{"compound": "Ti2ZrC", "space_group": "P63/mmc", "system": "on the lattice of Ti2AlC", "method": "OFR2", "near-Fermi-level density of states (DOS, window half-width ≈ 0.2 eV) [states/eV per atom]": 0.606}
{"compound": "Ag₂BeSiTe₃S", "space_group": "P1", "method": "TASK", "m_e* [m0]": 0.35}
{"compound": "ZnFe3S4", "space_group": "P-43m", "method": "LDA", "remark": "not the ground state; doubtful", "near-Fermi-level density of states (DOS, window half-width ≈ 0.2 eV) [states/eV per atom]": 0.931}
{"compound": "Ga₃MnSr", "space_group": "Pm-3m", "method": "HSE06", "calculated E_g [eV]": 0.00}
{"compound": "Si₄H₈N₂S₂", "space_group": "C2/c", "system": "under biaxial strain of -3% in the (100) plane, other dimensions fixed", "method": "DD-r2SCANH", "calculated lowest direct band-gap energy E_dir [eV]": 6.107}
{"compound": "V8Re", "space_group": "I4/mmm", "method": "GGA-PBEsol", "V/N [Å³ per atom]": 13.1}
{"compound": "Zn₃MgCa₃", "space_group": "Imm2", "method": "HSE06", "calculated E_g [eV]": 0.00}
{"compound": "GaCrCo₂O₆", "space_group": "R3", "method": "GGA-PBEsol", "remark": "doubtful: a reported test of magnetic order or of stability may not show what is said of it", "magnetization M [μB/atom]": 0.30}
{"compound": "TiZnCl₆", "space_group": "Fm-3m", "method": "GGA-PBEsol", "lowest ω_opt(Γ) (< 0 if imaginary) [1/cm]": -66.81}
{"compound": "C₆H₄ClN₃", "space_group": "P-1", "system": "under 1.5 GPa pressure", "method": "r2SCAN+D3(BJ)", "m_e* [m0]": 3.20}
{"compound": "GaBi₃S₃Te₃", "space_group": "Pm", "method": "r2SCAN+rVV10", "V/N [Å³ per atom]": 29.8}
{"compound": "Co₃Sc₆AsP₂", "space_group": "C2", "system": "under 5 GPa pressure", "method": "r²SCAN", "V/N [Å³ per atom]": 16.1}
{"compound": "SnAu₅", "space_group": "R32", "system": "(0001)-plane biaxial strain: +3%", "method": "HSE06", "remark": "doubtful: the k-mesh, or the interpolation on it, may be too coarse", "near-Fermi-level density of states (DOS, window half-width ≈ 0.2 eV) [states/eV per atom]": 0.271, "total energy per atom referenced to zero strain [meV/atom]": 10.74}
{"compound": "Pt₂ZrSSe₅", "space_group": "Cm", "method": "rev-vdW-DF2", "remark": "doubtful: the gap is so narrow that the bands may be inverted", "direction-averaged hole mass m_h (harmonic mean) [m0]": 0.610}
{"compound": "FeO (iron monoxide)", "space_group": "P6₃mc", "system": "lattice fixed to that of CoO", "method": "HSE06", "maximum spin magnetic moment on a single atom [μB]": 3.695, "experiment": "FeO (Fm-3m): ordered moment 4.03 μB (for Fe, for the composition Fe₀.₉₉O, at 8 K, by neutron diffraction, on a powder)"}
{"compound": "NiAs-type scandium monotelluride", "system": "-0.8% strain applied along the [11-20] axis", "method": "MS1", "near-Fermi-level density of states (DOS, window half-width ≈ 0.2 eV) [states/eV per atom]": 0.730, "total energy per atom referenced to zero strain [meV/atom]": 0.345, "tension-positive uniaxial stress [GPa]": -0.476}
{"compound": "CsLaZnF6", "space_group": "P312", "method": "MGGAC", "calculated lowest direct band-gap energy E_dir [eV]": 6.332}
{"compound": "CsTaO₃ (cesium metatantalate)", "space_group": "Pm-3m", "method": "rev-vdW-DF2", "m_e* [m0]": 0.39}
{"compound": "Ga₆Zn₆Mn", "space_group": "C2/m", "method": "r²SCAN", "V/N [Å³ per atom]": 15.8}
{"compound": "Sn₂H₂Cl₄", "space_group": "P2₁/c", "system": "under 2 GPa pressure", "method": "GLLB-SC", "direction-averaged hole mass m_h (harmonic mean) [m0]": 1.418}
{"compound": "Pb₃HgSe₂Te₂", "space_group": "Cmmm", "system": "(010)-plane biaxial strain: -1.2%", "method": "r²SCAN", "longest Te–neighbour distance in the first coordination sphere [angstrom]": 3.276, "perpendicular strain ε_⊥ along the (010) normal [%]": 0.563}
{"compound": "Ni₇Co", "space_group": "Fm-3m", "method": "GGA-PBEsol", "remark": "doubtful", "imaginary part of the refractive index at 589 nm": 4.435}
{"compound": "NiCo₃Fe₃", "space_group": "I4mm", "system": "under biaxial strain of +2.4% in the (110) plane, other dimensions fixed", "method": "r²SCAN", "magnetization M [μB/atom]": 2.10}
{"compound": "Ge3Sn8C", "space_group": "P3m1", "method": "HSE06", "near-Fermi-level density of states (DOS, window half-width ≈ 0.4 eV) [states/eV per atom]": 0.093}
{"compound": "Al₁₂Y", "space_group": "Fm-3m", "method": "SCAN", "near-Fermi-level density of states (DOS, window half-width ≈ 0.4 eV) [states/eV per atom]": 0.188}
{"compound": "Xe (xenon)", "space_group": "P6₃/mmc", "method": "rVV10", "remark": "doubtful: two programs disagree under rVV10", "V/N [Å³ per atom]": 54.5}
{"compound": "TiCo3Ni2", "space_group": "Amm2", "method": "PET-OMat-S (machine-learned potential)", "polycrystalline shear modulus in the Voigt-Reuss-Hill approximation [GPa]": 65.80, "Young's modulus E in the Hill approximation [GPa]": 175.5, "Poisson's ratio (Voigt–Reuss–Hill average)": 0.334, "polycrystalline longitudinal sound velocity [km s⁻¹]": 5.648, "transverse elastic wave velocity in the polycrystal [km s⁻¹]": 2.821, "θ_D from elastic constants [K]": 418.1}
{"compound": "CuHgBrI", "space_group": "P3m1", "method": "TM", "near-Fermi-level density of states (DOS, window half-width ≈ 0.2 eV) [states/eV per atom]": 0.954, "average electron speed at the Fermi level [10⁵ m/s]": 1.954}
{"compound": "1T-platinum disulphide", "space_group": "P-3m1", "system": "under biaxial strain of +3% in the (10-10) plane, other dimensions fixed", "method": "GLLB-SC", "m_e* [m0]": 0.34}
{"compound": "AlNb₃N", "space_group": "Cmcm", "method": "SCAN+rVV10", "near-Fermi-level density of states (DOS, window half-width ≈ 0.2 eV) [states/eV per atom]": 0.533}
{"compound": "Al₄NiCoRu₂", "space_group": "P4mm", "method": "LDA", "E_f [eV per atom]": -0.67}
{"compound": "InCuCo", "space_group": "I4mm", "method": "HSE06", "θ_D from elastic constants [K]": 318.5}